First-principles data

Crystal & Symmetry & Theory & Softest optical mode frequency at q = 0 (negative if unstable) [cm⁻¹] & Orientationally averaged electronic relative permittivity ε$_{r}$,∞ & Zero-frequency electronic refractive index (directional average) & Optical birefringence (extraordinary minus ordinary) & lab value \\
\hline
4H-SiC & P63mc & PBEsol & 188.5 & 7.195 & 2.682 & 0.059 & electronic permittivity = 6.78 (4H, along c), refractive index = 2.7 (4H, 298 K); SiC (4-layer polytype, P63mc): size of the birefringence = 0.0543 (doped, at 584 nm, interference fringes in a prism) \\